Computed values

Crystal & Symmetry & System & Theory & Remark & Result & experiment \\
\hline
KP2BiS6 & No. 4 & neutral vacancy on the bismuth sublattice, simulation box of 40 atoms & DFT (r2SCAN) & - & total spin magnetic moment of the cell 1 μ_B; largest single-site spin moment (m_max) 0.242 μ_B & - \\
LaRh2 & P63/mmc & (10-10) surface, 13.9 Å film & DFT (PBEsol) & - & WF 2.8 eV & - \\
VF3 & No. 221 & neutral hydrogen interstitial, simulation box of 32 atoms & DFT (r2SCAN) & - & largest displacement of a host atom 0.011 Å & - \\
W3Pt11 & No. 6 & neutral vacancy on the platinum sublattice (site 2 of 6), 28-atom cell, Pt-rich growth conditions & DFT (PBEsol) & - & E_f 1.9 eV & - \\
PdF4 & No. 43 & (100) slab, t_film = 13.8 Å & DFT (PBEsol) & - & electron affinity 8.6 eV & - \\
Rh2Pt & I4/mmm & (100) surface, 8.1 Å film & WC & - & N(E) within ~0.2 eV of EF 1.860 states/eV per atom & - \\
AgCu6 & Immm & (110) surface, 6.3 Å film & hybrid DFT (HSE06) & - & computed bandgap energy 0.0 eV & - \\
TiCoNiZn & F-43m & (110) surface, 4.1 Å film & DFT (PBEsol) & - & surface energy per unit area 2.1 J/m2 & - \\
Ca2ScPd4Ge3 & No. 115 & antimony incorporated on the germanium sublattice (8-fold site), x_Sb = 16.7% & DFT (PBEsol) & - & N(E) within ~0.4 eV of EF 0.547 states/eV per atom & - \\
L21 TaCo2Al & - & - & hybrid DFT (HSE06) & - & N(E) within ~0.4 eV of EF 0.160 states/eV per atom; largest single-site spin moment (m_max) 1.348 μ_B & ordered moment = 0.75 μB (for Co) \\
NbIrIn & No. 189 & (10-10) slab, t_film = 20.0 Å & MS1 & - & N(E) within ~0.2 eV of EF 0.523 states/eV per atom & - \\
Ti2Co3Ir2Pt & No. 12 & - & DFT (r2SCAN) & - & density 13.59 g/cm3; average nearest-neighbor distance 2.618 Å; lattice parameter a 9.011 Å; cell length b 5.336 Å; lattice parameter c 5.266 Å; β angle of the conventional unit cell 124.7 ° & - \\
RbNa2SbO4 & No. 121 & (100) slab, t_film = 11.9 Å & DFT (r2SCAN) & - & ionisation energy 6.6 eV & - \\
Y4PtSe2S & No. 10 & neutral vacancy on the platinum sublattice, simulation box of 32 atoms & r2SCAN+SOC & - & N(E) within ~0.4 eV of EF 0.525 states/eV per atom & - \\
Sr2SiO4 & No. 70 & (010) slab, t_film = 12.7 Å & hybrid DFT (HSE06) & - & ionisation energy 5.8 eV & - \\
W2TiVO8 & No. 44 & - & DFT (PBEsol) & - & Debye temperature ΘD from the average sound velocity 567.2 K & - \\
SrAl2S4 & No. 97 & - & PET-OMat-S (machine-learned potential) & - & elastic constant C44 21.15 GPa; νH 0.253; vL (polycrystal) 4.934 km/s; S-wave velocity of the polycrystalline material 2.838 km/s; Debye temperature ΘD from the average sound velocity 325.1 K & - \\
Hf3Ti2Se9Te & No. 156 & neutral vacancy on the titanium sublattice (next to 6 Se), simulation box of 45 atoms & SG4 & - & N(E) within ~0.4 eV of EF 0.249 states/eV per atom & - \\
IrNi5 & No. 12 & (110) slab, t_film = 12.8 Å & hybrid DFT (HSE06) & doubtful: the cells may be in different spin or electronic states, so their differences needn't come from the stated change & WF 4.6 eV & - \\
Hf3Zr2C2N3 & No. 107 & (110) slab, t_film = 9.1 Å & SOGGA & - & N(E) within ~0.2 eV of EF 0.201 states/eV per atom & - \\
ordered CdS0.6Te0.4 & No. 160 & (11-20) slab, t_film = 4.3 Å & hybrid DFT (HSE06) & - & average nearest-neighbor distance 2.551 Å; film thickness t from the outermost nuclear positions 3.165 Å; smallest interatomic separation 2.456 Å & - \\
La2Au3Al4Ge & No. 21 & - & r2SCAN+SOC & - & N(E) within ~0.4 eV of EF 0.382 states/eV per atom & - \\
1T-SiTe2 & - & copper incorporated on the silicon sublattice, 1 of 9 replaced & DFT-LDA & doubtful: it includes the strain energy of another functional's geometry & substitutional energy 0.5 eV & - \\
D022 VAl3 & No. 139 & palladium incorporated on the aluminum sublattice (site 1 of 2), 1 of 27 replaced & DFT (r2SCAN) & - & lattice parameter a 3.753 Å; lattice parameter c 8.223 Å; mean dopant-site bond length (CN = 12) 2.736 Å; ΔV/V (per-atom volumes) 0.267 % & - \\
Nb2MnPd & No. 123 & copper incorporated on the palladium sublattice, 1 of 8 replaced & DFT (PBEsol) & - & N(E) within ~0.4 eV of EF 0.857 states/eV per atom & - \\
ScNiP & No. 62 & (010) slab, t_film = 3.7 Å & vdW-DF3-opt2 & doubtful: it includes the strain energy of another functional's geometry & surface energy per unit area 2.1 J/m2 & - \\
Ti2RuFe2IrZnGa & I212121 & - & PBEsol+DMFT & - & max. long-lived d moment (PM state) 0.929 μ_B; maximum equal-time d-shell moment 1.922 μ_B; ratio of the quasiparticle effective mass to the band mass 1.650 & - \\
Zr2Fe3Ge & P63/mmc & neutral Zr-on-Fe antisite, 36-atom cell, from the pure elements & DFT (r2SCAN) & - & E_f 1.6 eV & - \\
Ti2NbRu6Al3 & C2/m & neutral Ti-on-Ru antisite (next to 4 Al, 1 Nb and 3 Ti), 24-atom cell & MVS & - & N(E) within ~0.4 eV of EF 0.497 states/eV per atom & - \\
SrHfV2O8 & No. 164 & neutral native vanadium interstitial, simulation box of 36 atoms & DFT (PBEsol) & - & total spin magnetic moment of the cell 5 μ_B; largest single-site spin moment (m_max) 1.824 μ_B & - \\
SrCa3Y2O6 & Cm & - & HISS & - & computed bandgap energy 0.0 eV & - \\
VWMoMn & F-43m & neutral W-on-Mn antisite, 32-atom cell, from the pure elements & DFT (PBEsol) & doubtful: the cells may be in different spin or electronic states, so their differences needn't come from the stated change & E_f 0.3 eV & - \\